DFT results

We ran GGA-PBE on V3Al9Ge in P63/mmc and found that its length of lattice vector a is 7.660 Å and its lattice constant c is 8.103 Å.
When kesterite-type copper nickel tin sulfide ((001) biaxial strain, ε = -1.5%) is calculated with GGA-PBEsol, the length of lattice vector a is 5.176 Å, the lattice constant c is 10.88 Å, the density ρ is 4.930 g/cc, the average nearest-neighbor distance ⟨d_NN⟩ is 2.230 Å, the d_min(Cu–first shell) is 2.252 Å and the distance from copper to the furthest atom in its first coordination sphere is 2.256 Å.
When Cu₃YBa₂O₈ in P4/mmm (at 4 GPa) is calculated with r²SCAN, the length of lattice vector a is 3.859 Å, the lattice constant c is 11.28 Å, the density ρ is 6.742 g/cc, the average nearest-neighbor distance ⟨d_NN⟩ is 2.089 Å, the d_min(Y–first shell) is 2.376 Å and the distance from yttrium to the furthest atom in its first coordination sphere is 2.376 Å.
We ran GGA-PBEsol on manganese selenide (MnSe) in R3̄m ((0001) biaxial strain, ε = +0.75%) and found that its length of lattice vector a is 3.782 Å, its lattice constant c is 9.080 Å, its density ρ is 5.930 g/cc, its average nearest-neighbor distance ⟨d_NN⟩ is 2.657 Å, its d_min(Se–first shell) is 2.657 Å and its distance from selenium to the furthest atom in its first coordination sphere is 2.657 Å. In experiments on unstrained MnSe (Fm-3m), the density is 5.45 g/cm³.
When cubic BaTiO3 in Pm-3m (at 3 GPa) is calculated with GGA-PBE, the length of lattice vector a is 3.997 Å, the density ρ is 6.065 g/cc, the average nearest-neighbor distance ⟨d_NN⟩ is 2.164 Å, the d_min(Ba–first shell) is 2.826 Å, the distance from barium to the furthest atom in its first coordination sphere is 2.826 Å and the volume change is -1.750 %. As measured, BaTiO3 (cubic, Pm-3m) at ambient pressure has a = 4.009 Å (cubic phase, stable above 130 C) and a density of 6.02 g/cm³.
We ran rev-vdW-DF2 on CrAsCl in P3m1 (remark: not the ground state) and found that its length of lattice vector a is 3.299 Å, its lattice constant c is 6.319 Å, its density ρ is 4.528 g/cc and its average nearest-neighbor distance ⟨d_NN⟩ is 2.473 Å.
When CaFeSi2O6 in C2/c (-1.5% uniaxial strain along [001]) is calculated with r²SCAN, the length of lattice vector a is 9.876 Å, the lattice parameter b is 9.024 Å, the lattice constant c is 5.125 Å, the density ρ is 3.706 g/cc, the average nearest-neighbor distance ⟨d_NN⟩ is 1.734 Å and the d_min(Si–first shell) is 1.591 Å. As measured, CaFeSi2O6 (C2/c) has a = 9.845, b = 9.029, c = 5.245 Å (single crystal, 298 K, single-crystal X-ray diffraction, on the paper's own axes). As measured, unstrained CaFeSi2O6 (hedenbergite (monoclinic pyroxene), C2/c) has a density of 3.55 g/cm³.
We ran GGA-PBE on ordered Ge₀.₂₅Si₀.₇₅O₂ in Cmmm ((010) biaxial strain, ε = -3%) and found that its length of lattice vector a is 5.868 Å, its lattice parameter b is 6.156 Å, its lattice constant c is 5.329 Å, its density ρ is 4.914 g/cc, its average nearest-neighbor distance ⟨d_NN⟩ is 1.755 Å and its d_min(Ge–first shell) is 1.821 Å.